Computed values

1. Ti2NbO (P21): r2SCAN+rVV10 volume per atom 13.5 Å³ per atom
2. Sn3AlLiO8 (P6_3mc), temperature: 300: Boltzmann equation in PET-MAD, on a structure that the potential relaxed and DFT didn't relative coherence contribution to the lattice thermal conductivity at 300 K (BTE, machine-learned potential) 4.01 %, τ_4ph⁻¹/τ_tot⁻¹ for heat-carrying phonons at T = 300 K (machine-learned potential, Boltzmann equation) 3.2 %, MLIP-BTE mean free path Λ_50 at 50% thermal conductivity accumulation at 300 K 52.9 nm, MLIP lattice thermal conductivity in the a direction at 300 K from the phonon BTE 9.52 W/(m·K), MLIP-BTE κ_l ∥ b at 300 K 9.52 W/(m·K), κ_ph ∥ c (300 K, BTE, ML potential) 6.66 W/(m·K)
3. θ-Al2O3: HSE06 net spin moment 0.00 μB per atom
4. Zr2PbO2 (I4/mmm): r2SCAN (remark: the magnetic order is undecided) net spin moment 0.00 μB per atom
5. PbSe4 (P2_12_12_1): HSE06 POP scattering rate of the carrier type with weaker POP scattering 71.6 per ps
6. Y2SeS2 (P-3m1): r2SCAN net spin moment 0.00 μB per atom
7. YTb4N3 (P6_3/mmc): r2SCAN (remark: 4f moments left out) net spin moment 0.00 μB per atom
8. CoFe3As4 (Pm), double counting: fixed, bands: r2scan, kelvin: 600: r2SCAN+DMFT at 600 K with a fixed double counting, paramagnetic, with an assumed rate for phonons (remark: with mostly assumed scattering) DMFT-calculated specific electrical resistance at 600 K 130 micro-ohm cm
9. CdIn2SiTe4 (I-42m): r2SCAN formation enthalpy -0.26 eV/atom
10. double perovskite In2MnNiO6: r2SCAN+U maximum on-site magnetic moment 2.74 μ_B, net magnetization 0.56 T, lowest energy among non-FM spin configurations, referenced to FM 9 meV per magnetic atom [expt.: ordered moment = 3 μB (for Mn, 1.5 K, neutron powder diffraction)]
11. Tl2GaTi(AsO4)3 (P213): HSE06 calculated minimum direct band gap 4.11 eV
12. VSn5Zn5LiN12(0 1 0) slab (Pc): r2SCAN γ_surf 1.69 J/m2
13. InN (P4_2/mnm): r2SCAN modulus of rigidity 47 GPa, elastic modulus 126 GPa
14. SrCaHgAs2 (Cmc21), temperature: 300: Boltzmann equation in PET-MAD, on a structure that the potential relaxed and DFT didn't relative coherence contribution to the lattice thermal conductivity at 300 K (BTE, machine-learned potential) 13.53 %, τ_4ph⁻¹/τ_tot⁻¹ for heat-carrying phonons at T = 300 K (machine-learned potential, Boltzmann equation) 10.8 %, MLIP-BTE mean free path Λ_50 at 50% thermal conductivity accumulation at 300 K 13.5 nm, MLIP lattice thermal conductivity in the a direction at 300 K from the phonon BTE 1.22 W/(m·K), MLIP-BTE κ_l ∥ b at 300 K 0.53 W/(m·K), κ_ph ∥ c (300 K, BTE, ML potential) 0.82 W/(m·K)
15. FeCa6N5 (R3c): r2SCAN net spin moment 0.25 μB per atom
16. AlTcSc2 (Fm-3m): r2SCAN net spin moment 0.00 μB per atom